Computed values

RbCuAu4(110) surface (Cmmm) by DFT (r2SCAN) -> work function 2.84 eV
Pa4N5Te3(001) surface (P4/nmm) by DFT (r2SCAN) -> surface energy per unit area 0.05 J/m^2
ScHf2ZrN5(001) surface (Cmcm) by DFT (r2SCAN) -> surface energy per unit area 1.78 J/m^2
VWNi2B2 (Pmn21), (001) surface, no spin by DFT (r2SCAN) -> surface energy per unit area 3.48 J/m^2
As2Te3 (C2) by r²SCAN+rVV10 -> mean atomic volume 31.6 Å^3/atom [observed: As2Te3 (C2/m): volume 28.45 Å³/atom (diffraction)]
Li4ScHf2N5 (P21/m) by hybrid DFT (HSE06) -> calculated band gap 2.02 eV
Cu2CdSnSeS3 (Cm) by hybrid DFT (HSE06) -> calculated direct band gap 0.97 eV
Li8Sr3Ca3CuP3N12 (P21) by an estimate of Ce³⁺'s light (r²SCAN+U ΔSCF and a learned potential's force constants, scaled to measurement) -> estimated photon energy of 5d → 4f emission from trivalent cerium 1.16 eV
TlScZr2Se6 (P-31m), neutral Tl vacancy by DFT (r2SCAN) -> total magnetic moment difference (cell with one vacancy minus perfect cell) 0.00 μB
Sc2ZrGe3 (Cmcm) by DFT (r2SCAN) -> shear elastic modulus 67 GPa, E 166 GPa
BaSe3S4 (P3) by hybrid DFT (HSE06) -> calculated band gap 2.06 eV
cesium hexafluorotantalate (R-3m) by DFT (r2SCAN) -> formation enthalpy -3.51 eV atom⁻¹
SrSc2Zr2Sb2S (I4/mmm) by DFT (r2SCAN) -> shear elastic modulus 39 GPa, E 100 GPa
RbAc6P5Te2 (R-3m) by DFT (r2SCAN) -> bulk elastic modulus 51 GPa
ZrTl (Cmcm) by DFT (r2SCAN) -> energy above the convex hull of competing phases 112 meV atom⁻¹, density of states at the Fermi energy 0.79 per eV per atom
Cu2SiSe3 (Cc) by r²SCAN+rVV10 -> bulk elastic modulus 76 GPa
Zr8O2N (P-3m1) by DFT (r2SCAN) -> D_calc 6.31 g/cm³, energy above the convex hull of competing phases 94 meV atom⁻¹, energy of cohesion 6.48 eV atom⁻¹, density of states at the Fermi energy 0.80 per eV per atom
Co5Ir2(20-1) surface (C2/m) by DFT (r2SCAN) -> work function 4.41 eV
ZnBe3Te4(11-21) surface (P3m1) by r²SCAN+rVV10 -> surface energy per unit area 0.50 J/m^2
Rb2Si4O9 (P63/m) by an optimally tuned hybrid with spin-orbit coupling -> calculated band gap 8.58 eV
BaAuInS3 (Cmcm) by r²SCAN+rVV10 -> D_calc 6.04 g/cm³, energy above the convex hull of competing phases 149 meV atom⁻¹, energy of cohesion 4.06 eV atom⁻¹
Co3CuGa4(110) surface (Im-3m) by RPBE -> ΔE_ads(CO) at the RPBE level -1.34 eV
scandium monosilicide (Pnma) by DFT (r2SCAN) -> shear elastic modulus 80 GPa, E 192 GPa
NaNbMo2S6 (P-3) by hybrid DFT (HSE06) -> calculated band gap 1.03 eV
perite (PbBiO2Cl) by hybrid DFT (HSE06) -> calculated direct band gap 3.09 eV, calculated band-gap energy (incl. SOC) 2.90 eV [observed: optical gap 2.45 eV (at an unstated temperature, by diffuse reflectance, on a powder)]
ordered Ge0.25Si0.75 (R-3m) by hybrid DFT (HSE06) -> mean atomic volume 20.7 Å^3/atom
Ca3AuAl3Ge2 (P-62m) by r²SCAN+rVV10 -> D_calc 4.90 g/cm³, energy above the convex hull of competing phases -52 meV atom⁻¹, energy of cohesion 4.00 eV atom⁻¹, density of states at the Fermi energy 0.13 per eV per atom
LiTiSi (P63/mmc) by DFT (r2SCAN) -> bulk elastic modulus 89 GPa
Mg6SnO8 (Fm-3m) by G0W0 with spin-orbit coupling -> calculated band gap 6.84 eV
Ag2HgSiO4(100) surface (Fmm2) by DFT (r2SCAN) -> surface energy per unit area 0.48 J/m^2
Hf2CN (I41/amd) by DFT (r2SCAN) -> bulk elastic modulus 264 GPa
Ba2WO2N2 (P21/c) by DFT (r2SCAN) -> bulk elastic modulus 66 GPa